compound & symmetry & functional & remark & volume [Å³/atom] & experiment \\
\hline
YAuAgIn & Imm2, #44 & SevenNet-l3i5 (machine-learned potential) & - & 21.4 & - \\
ordered Cs0.25Rb0.25K0.5NaSe & I4mm, #107 & HSE & - & 31.0 & - \\
Sc4PS2 & Cmcm, #63 & MACE-MPA-0 (machine-learned potential) & - & 18.7 & - \\
SbPS4 (antimony thiophosphate) & C2221, #20 & GGA-PBEsol & - & 25.1 & SbPS4 (P-1): volume 25.58 Å³/atom (293 K, diffraction) \\
La2CrO6 & C2/c & r2SCAN+rVV10 & - & 14.1 & volume 14.26 Å³/atom (diffraction) \\
Pd8Ag & I4/mmm & PET-OMAD-S (machine-learned potential) & - & 14.7 & - \\
Tl3AlGa2Se4Te2 & Cm & PET-OMAD-S+D3(BJ) (machine-learned potential) & - & 27.6 & - \\
NbNiSi & Pnma, #62 & PET-OMat-S (machine-learned potential) & - & 13.6 & - \\
ordered Mo0.5W0.5S2 & P-6m2, #187 & rev-vdW-DF2 & - & 17.9 & - \\
Ta4Au & Fmmm, #69 & GGA-PBEsol & - & 17.5 & - \\
La3Mn4Sn4 & Immm, #71 & GGA-PBEsol & not the ground state & 23.0 & - \\
Zr4Ta2SiC4 & C2/m, #12 & r²SCAN & - & 14.6 & - \\